First-principles data

HSE06+D3(BJ) gives Lu2PbBr2 in R-3m a volume per atom of 28.9 A^3/atom.
DFT-PBEsol gives Mg2BeZnS4 in R3m a volume per atom of 19.5 A^3/atom.
r²SCAN+SOC predicts that Ca3YAl8 in P3m1 has a volume per atom of 20.9 A^3/atom.
EAM (force field) gives TaMoW8 in P-1 a volume per atom of 16.0 A^3/atom.
PET-OMat-S (machine-learned potential) predicts that Si3Ge7 in R3m ((0001) plane strained biaxially by -2%) has a volume per atom of 22.0 A^3/atom.
DFT (r2SCAN) gives HfNbSi4C6 in Cm a volume per atom of 11.8 A^3/atom.
r²SCAN+SOC predicts that Ga3Al2N3P2 in R3m has a volume per atom of 14.4 A^3/atom.
AM05 predicts that ZrHgSe2 in R-3m has a volume per atom of 25.5 A^3/atom.
hybrid DFT (HSE06) gives Ti3FeIrGa3 in P-6 a volume per atom of 14.9 A^3/atom.
SevenNet-l3i5 (machine-learned potential) gives LiCd2AlSe4 in I-4 a volume per atom of 26.6 A^3/atom.
DFT-PBEsol gives Ta3Ru4Cu in Pmmm a volume per atom of 14.8 A^3/atom.
WC predicts that VMo3 in P4/mmm has a volume per atom of 14.8 A^3/atom.
DFT (r2SCAN) predicts that Ca2Ag2Al in Immm has a volume per atom of 23.9 A^3/atom.
vdW-DF-cx gives CoPtF6 in R-3 (under an applied pressure of 3 GPa) a volume per atom of 11.2 A^3/atom. Experiment gives CoPtF6 (R-3) at ambient pressure a volume of 12.46 Å³/atom (diffraction).
PET-OMat-S+D3(BJ) (machine-learned potential) predicts that Sc5InAlN7 in R3m has a volume per atom of 11.0 A^3/atom.
hybrid DFT (HSE06) gives Ta2FeCoCu4 in Cmmm a volume per atom of 12.6 A^3/atom.
DFT-PBEsol predicts that CdAlSbSe in R3m has a volume per atom of 28.6 A^3/atom.
BEEF-vdW gives Bi3SbO2Se4 in Cm a volume per atom of 26.2 A^3/atom.
DFT (r2SCAN) predicts that Ir4PdAuZn6 in I4/mmm (ε_[001] = +1%, uniaxial) has a volume per atom of 13.9 A^3/atom.
DFT (r2SCAN) gives Ag2CdGeSe2Te2 in Fmm2 a volume per atom of 29.3 A^3/atom.
r²SCAN+D3(BJ)-ATM predicts that Ti5Nb3 in P4/mmm has a volume per atom of 17.2 A^3/atom.
DFT (r2SCAN) predicts that ZnScGaSeS2Te in P1 has a volume per atom of 26.3 A^3/atom.
MACE-MPA-0 (machine-learned potential) predicts that Ag3Al2GaO6 in C2/m has a volume per atom of 11.8 A^3/atom.
hybrid DFT (HSE06) gives WPtCu in I4mm a volume per atom of 14.1 A^3/atom.